Calculated properties

Formula & Space group & Case & Theory & Remark & Result & expt. \\
\hline
MgZnZr2O6 & Cm & - & rSCAN & doubtful: it includes the strain energy of another functional's geometry & formation energy -3.10 eV per atom & - \\
InAlP2 & P3m1 & +3% uniaxial strain along [1-100] & PBEsol & - & lattice constant a 4.090 Å; lattice constant c 19.56 Å; density 3.655 g/cm³; mean distance to the nearest neighbour 2.431 Å; shortest distance from In to its first shell of neighbours 2.506 Å; longest distance from In to its first shell of neighbours 2.549 Å & - \\
monoclinic Mg$_2$SnSiO$_6$ & Cm, no. 8 & - & AM05 & - & volume 11.9 Å³ per atom & - \\
LaAuAl & P63/mmc & - & r2SCAN & - & formation energy -0.77 eV per atom & - \\
Ca3WO6 & R-3 & +1% biaxial strain in the (0001) plane & r2SCAN & - & energy relative to the unstrained cell 1.470 meV/atom; mean in-plane stress, positive in tension 1.845 GPa & - \\
rhombohedral MgPbSSe & R3m, no. 160 & - & AM05 & - & hole mass (harmonic mean over directions) 0.287 m_e & - \\
tetragonal Sr$_3$NiO$_4$F & I4/mcm, no. 140 & - & PBE+U & - & magnetic moment 0.00 μB per atom & - \\
triclinic ScGaGeSiO$_7$ & P1, no. 1 & (001)-plane biaxial strain: -3% & optB88-vdW & - & calculated band gap 4.13 eV & - \\
orthorhombic SrSc$_2$HfO$_6$ (strontium scandium hafnium oxide) & Imm2, no. 44 & under an applied pressure of 16 GPa & LDA & - & calculated band gap 3.88 eV & - \\
orthorhombic Ag-Cu-Ni-Sn compound AgCuNiSn & Pmm2, no. 25 & -1.5% uniaxial strain parallel to [001] & vdW-DF-C09 & - & calculated band gap 0.00 eV & - \\
tetragonal Ba$_2$SrTi$_3$O$_9$ (barium strontium titanium oxide) & P4/mmm, no. 123 & - & MACE-MPA-0+D3(BJ) (machine-learned potential) & - & formation energy -3.34 eV per atom & - \\
trigonal Ge$_3$C$_2$S$_2$ & P3, no. 143 & (0001)-plane biaxial strain: +2% & PBEsol & - & volume 19.5 Å³ per atom & - \\
Re$_2$SSe$_3$ & - & 2D slab & r2SCAN & doubtful & work function 4.25 eV & - \\
cubic Mo-Co compound Mo$_2$Co & Fm$\bar{3}$m, no. 225 & under an applied pressure of 3 GPa & PBEsol & - & density of states within about 0.2 eV of the Fermi level 1.244 states/eV per atom & - \\
GeSi5C6 & P3m1 & - & HSE06@PBE & - & calculated band gap 2.60 eV & - \\
ZrN & I4/mmm & at 10 GPa & PET-OMat-S (machine-learned potential) & - & volume 11.7 Å³ per atom & ZrN (Fm-3m) at ambient pressure: volume = 11.99 Å³/atom (diffraction) \\
Mn2FeNi9 & Cmmm & - & MACE-MPA-0 (machine-learned potential) & - & bulk modulus 199 GPa & - \\
trigonal Mo$_2$HfCN$_2$ & P3m1, no. 156 & - & PET-OMAD-S (machine-learned potential) & - & volume 10.5 Å³ per atom & - \\
rhombohedral Ga$_2$AsSb & R3m, no. 160 & +1.5% uniaxial strain parallel to [0001] & PBEsol & - & calculated band gap 0.00 eV & unstrained GaAs0.5Sb0.5 (alloy, F-43m): band gap = 0.81 eV \\
trigonal WMoTa$_2$S$_8$ (tungsten molybdenum tantalum sulfide) & P3m1, no. 156 & under an applied pressure of 2 GPa & LDA & - & calculated band gap 0.00 eV & - \\
GeSi3O8 & R3m & - & HSE06@PBE & - & calculated band gap 6.44 eV & - \\
NbW2MoS8 & P3m1 & -1.5% biaxial strain in the (0001) plane & r2SCAN & - & density of states within about 0.4 eV of the Fermi level 0.194 states/eV per atom & - \\
t-hafnium oxide & - & - & PW91 & doubtful: it includes the strain energy of another functional's geometry & formation energy -3.59 eV per atom & HfO2 (monoclinic, P21/c): formation enthalpy = -1117.6 kJ/mol (298 K, combustion calorimetry) \\
Hf3ZrO8 & Pmm2 & at 4 GPa & PBEsol & - & lowest optical phonon at the zone centre (negative if imaginary) 85.31 cm⁻¹ & - \\